Simulation summary

According to r2SCAN+rVV10, ZrGeO4 (space group I-4m2) has a bulk modulus of 198 GPa. As measured, ZrGeO4 (I41/a) has a bulk modulus of 238 GPa (high-pressure angle-dispersive powder X-ray diffraction). At the TPSS level, Ti2NbN3 (space group Immm) shows a density of states within about 0.4 eV of the Fermi level of 0.427 states/eV per atom.